DFT results

HSE06+D3 predicts that EuRu4Sb12 (Im-3) has a cell parameter a of 9.146 angstrom. When it is measured, a = 9.282 Å (filled skutterudite).
BLYP gives delta-CsPbI3 (Pnma) a cell parameter a of 11.581 angstrom, a b of 5.020 angstrom and a length of lattice vector c of 18.555 angstrom. Experimentally, it has a = 10.45, b = 4.796, c = 17.76 Å (single crystal, 295 K, single-crystal X-ray diffraction, on the paper's own axes).
r2SCAN+D3 predicts that chalcopyrite CuAlS₂ has a cell parameter a of 5.267 angstrom and a length of lattice vector c of 10.426 angstrom. When it is measured, a = 5.323, c = 10.44 Å (chalcopyrite, 298 K).
optB86b-vdW predicts that GdFeO3-type BaZrS₃ has a cell parameter a of 7.102 angstrom, a b of 9.974 angstrom and a length of lattice vector c of 6.981 angstrom. As measured, BaZrS3 (Pnma) has a = 7.076, b = 9.991, c = 7.027 Å (single crystal, 296 K, single-crystal X-ray diffraction, on the paper's own axes).